According to PET-OMat-S (machine-learned potential), AgCuAuSn intermetallic (F-43m, #216) has a c11 of 73.76 GPa, a c12 of 89.71 GPa and a c44 of 18.33 GPa.

According to PBE, Hf2NiCu intermetallic (Amm2, #38) (under biaxial strain of -0.5% in the (001) plane) has a V/N of 16.6 Å3/atom.

According to revPBE, copper nickel titanium oxide (CuNiTi2O6) (R3, #146) has a density of electronic states g(E) within roughly 0.2 eV on either side of the Fermi level of 0.428 states/eV per atom, a near-E_F spin polarization of -95.68 % and a largest local magnetic moment (spin contribution) of 1.582 μB.

According to PBEsol, C3 Si2 Sn1 (P6_3mc, #186) has a v_t (polycrystal) of 5.270 km s⁻¹ and a Θ_D (elastic) of 754.6 K.

At the PBE level, silver copper oxide (AgCu3O2) (Cmce, #64) (under biaxial strain of -1% in the (001) plane) shows an electron effective mass m* of 1.37 mₑ.

At the LDA level, B5 Ga1 N3 Sb3 (P-6m2, #187) shows a density of electronic states g(E) within roughly 0.4 eV on either side of the Fermi level of 0.232 states/eV per atom.

According to PET-OMAD-S (machine-learned potential), pseudobrookite-type MgTi2O5 (+2% (100) biaxial strain, out-of-plane dimension fixed) has a total energy per atom referenced to zero strain of 9.772 meV atom⁻¹ and a mean in-plane stress σ_∥ (positive = tensile) of 6.600 GPa.

At the PBEsol level, WMo2 intermetallic (Fmmm, #69) (+4.5% uniaxial strain parallel to [001]) shows an a of 3.108 Å, a b of 4.369 Å, a lattice parameter c of 13.90 Å, a ρ_calc of 13.23 g/cm3, an avg. NN distance r_NN of 2.681 Å and a minimum first-shell coordination distance d_min of Mo of 2.681 Å.

At the LDA level, RbVMnO6 (Imma) (+0.75% biaxial strain in the (100) plane) shows a computed band-gap energy of 0.00 eV.

According to PET-OMat-S (machine-learned potential), titanium tantalum silicide (TiTaSi4) (Amm2, #38) has an E_f of -0.44 eV atom⁻¹.

At the r²SCAN level, IrBi3 intermetallic (Im-3, #204) shows an incompressibility of 85 GPa.

According to PBE, HfNi5 intermetallic (F-43m, #216) (uniaxially strained by +3% along [110], zero transverse strain) has a density of electronic states g(E) within roughly 0.2 eV on either side of the Fermi level of 1.170 states/eV per atom, a total energy per atom referenced to zero strain of 9.670 meV atom⁻¹ and a uniaxial stress σ (positive in tension) of 8.255 GPa.

At the r²SCAN level, zirconium titanium oxide (ZrTi3O8) (C222, #21) shows an electron effective mass m* of 0.71 mₑ.

At the SevenNet-0 (machine-learned potential) level, chromium hafnium carbide (CrHfC2) (R-3m, #166) (remark: without LO-TO splitting) shows a top zone-centre optical mode of 704 cm⁻¹.

According to PBEsol, GeSi5C6 (P3m1) (-1.5% biaxial strain in the (0001) plane) has a V/N of 10.4 Å3/atom.

At the PBE level, Ba1 Mg1 N1 Na2 O8 P1 (P3, #143) (+1.2% uniaxial strain parallel to [11-20]) (remark: doubtful) shows a reciprocal of the direction-averaged inverse hole effective mass of 3.465 mₑ.

At the MACE-MPA-0 (machine-learned potential) level, hafnium zirconium titanium sulfide (HfZrTi2S8) (Pm, #6) shows an E_f of -1.31 eV atom⁻¹.

According to LDA, C1 Si1 (R-3m, #166) has a V/N of 10.7 Å3/atom. Measurements on C1 Si1 (R3m) find a volume of 10.34 Å³/atom (diffraction).

According to PBEsol, lead zinc sulfide (PbZnS2) (Cm, #8) (under biaxial strain of -0.75% in the (010) plane) has a reciprocal of the direction-averaged inverse hole effective mass of 0.407 mₑ, a total energy per atom referenced to zero strain of 0.822 meV atom⁻¹ and a mean in-plane stress σ_∥ (positive = tensile) of -0.387 GPa.

At the PW91 level, gold scandium telluride (AuScTe2) (R3m, #160) shows an E_f of -0.66 eV atom⁻¹.

According to PET-OMat-S (machine-learned potential), MnFeNi intermetallic (I4mm, #107) (under biaxial strain of +1.5% in the (001) plane) has a V/N of 11.4 Å3/atom.

According to PET-OMAD-S (machine-learned potential), calcium magnesium zinc arsenide (CaMgZn4As4) (P2/m, #10) (under biaxial strain of -2.4% in the (001) plane) has a V/N of 18.9 Å3/atom.

According to PBEsol, CoFe intermetallic (Cmmm, #65) (under an applied pressure of 6 GPa) has a longest Fe–neighbour distance in the first coordination sphere of 2.403 Å and a ΔV/V of -2.626 %.

According to PBEsol, CaCoCl5 (C2/c) has a magnetization M of 0.11 μB/atom.

According to PBE0@PBE, WZ AlAs has a computed band-gap energy of 3.02 eV. Experiment gives AlAs (F-43m) a band gap of 2.2 eV (298 K).

According to PBEsol, Ge1 Si3 Ti3 Zr1 (Pm, #6) (under biaxial strain of -0.8% in the (001) plane) has a computed band-gap energy of 0.00 eV.

At the PBE level, TlGaSeTe (Fmmm) shows a V/N of 30.1 Å3/atom.

According to PBEsol, Zr4VC5 (R-3m) (-1.5% biaxial strain in the (0001) plane) has an a of 3.189 Å, a lattice parameter c of 39.74 Å, a ρ_calc of 6.775 g/cm3, an avg. NN distance r_NN of 2.255 Å, a minimum first-shell coordination distance d_min of V of 2.156 Å and a longest V–neighbour distance in the first coordination sphere of 2.156 Å.

At the PBEsol level, As1 Au1 Li2 Te4 (P-42m, #111) shows an a of 6.172 Å, a lattice parameter c of 6.227 Å, a ρ_calc of 5.573 g/cm3, an avg. NN distance r_NN of 2.664 Å, a minimum first-shell coordination distance d_min of Au of 2.685 Å and a longest Au–neighbour distance in the first coordination sphere of 2.685 Å.

According to HSE06@PBE, monoclinic In2Ge2O7 has a computed band-gap energy of 3.75 eV. Experiment gives it a band gap of 4.43 eV.

According to MACE-MPA-0 (machine-learned potential), BaSrHfTiO6 (P42/mmc) has a V/N of 13.6 Å3/atom.

At the SCAN level, alpha-quartz SiO2 (P3221) (-0.8% biaxial strain in the (0001) plane) (remark: doubtful: it includes the strain energy of another functional's geometry) shows a total energy per atom referenced to zero strain of 2.217 meV atom⁻¹.